| formula | symmetry | case | method | remark | computed band-gap energy [eV] | experiment |
|---|---|---|---|---|---|---|
| ZrS2 | P6_3mc, No. 186 | - | DSH | - | 2.09 | ZrS2 (P-3m1): band gap = 1.7 eV |
| Pt2Sn2VS10 | P-3m1, No. 164 | in the VSn2Pt2Se10 lattice | PBEsol+DMFT | - | 0.00 | - |
| TaNb3W2Mo6 | Immm | - | DFT (LDA) | - | 0.00 | - |
| Co4FeZr | F-43m, No. 216 | biaxially strained by -3.6% in the (001) plane, cell otherwise fixed | hybrid DFT (HSE06) | - | 0.00 | - |
| Ni3Sb | Pm-3m | - | vdW-DF-cx | - | 0.00 | - |
| MgAgAs-type NiErSb | - | +1% biaxial strain parallel to (110) | DFT (PBEsol) | - | 0.00 | - |
| ordered Zr1.5Ti0.5CSn | P3m1, No. 156 | - | PBEsol+DMFT | - | 0.00 | - |
| ordered Mg0.5Hg0.25Zn0.25Se0.25Te0.75 | Pm, No. 6 | - | hybrid DFT (HSE06) | - | 1.70 | - |
| InHBr2 | I4/mcm | - | hybrid DFT (HSE06) | - | 2.29 | - |
| Cu4YLaSi4 | Cmmm, No. 65 | - | DFT (PBEsol) | - | 0.00 | - |
| LaYO3 | R-3 | R-3 order with 61% unlike pairs | hybrid DFT (HSE06) | doubtful: a label or description may not fit the structure that was computed | 5.55 | - |
| CoV7 | I4/mmm, No. 139 | - | vdW-DF2 | - | 0.00 | - |
| TaSe5 | Cmcm | +1% biaxial strain in the (100) plane, other dimensions held | r2SCAN+D3(BJ) | - | 0.00 | - |
| CuAlW2O8 | P-3m1 | - | hybrid DFT (HSE06) | - | 3.86 | - |
| Mo2WSe6 | P-6m2, No. 187 | -3% biaxial strain parallel to (0001) | DD-r2SCANH | - | 1.50 | - |
| C2H5N7O4 | P2_1/c, No. 14 | at a pressure of 1.5 GPa | HSE06+D3(BJ) | - | 3.39 | - |
| BiAg3Se4 | Fmm2, No. 42 | - | SOGGA | - | 0.00 | - |
| ordered NbMo0.5W0.5Se4 | Pm, No. 6 | biaxially strained by +2% in the (001) plane, cell otherwise fixed | GFN1-xTB (tight binding) | doubtful: it relaxed to a cell whose proportions differ from the given one's by over 8% | 0.00 | - |
| MgTa2Pt4Zn | R-3m | - | DFT (r2SCAN) | - | 0.00 | - |
| Hf3SnPb2O9 | Cmmm, No. 65 | - | evGW@r2SCAN | - | 2.81 | - |
| Zn2Mg4Ba3Sb6 | P31m, No. 157 | under uniaxial strain of -1.6% in the [11-20] direction | M06-SX | - | 0.99 | - |
| KBa2O6Br | R-3 | - | WC | - | 1.45 | - |
| Mn6Fe3Co2Ni | Cm | +1.5% biaxial strain in the (001) plane, other dimensions held | HSEsol | - | 0.00 | - |
| CdHg3STe3 | Amm2 | - | hybrid DFT (HSE06) | - | 0.00 | - |
| CuInSn | F-43m | - | LAK | - | 0.00 | - |
| WNiBa2O6 | Fm-3m, No. 225 | - | DFT (r2SCAN) | - | 2.48 | band gap = 3.2 eV (powder, UV-visible diffuse reflectance) |
| Al6N2P3Sb | Pm, No. 6 | - | hybrid DFT (HSE06) | - | 0.00 | - |
| PtRb2BrCl2I | Amm2, No. 38 | - | DFT (r2SCAN) | - | 1.65 | - |
| Co2Ag2In3Sb3 | P3m1, No. 156 | under uniaxial strain of -2.4% in the [1-100] direction | HSEsol+SOC | - | 0.00 | - |
| CdLi2Te2 | P2_1/m, No. 11 | at a pressure of 1 GPa | PBE0 | - | 2.18 | - |
| Sn3S | Pmm2, No. 25 | +3% biaxial strain parallel to (001) | vdW-DF-cx | - | 0.00 | - |
| Ag2Pt3Fe4 | C2/m, No. 12 | - | DFT (r2SCAN) | - | 0.00 | - |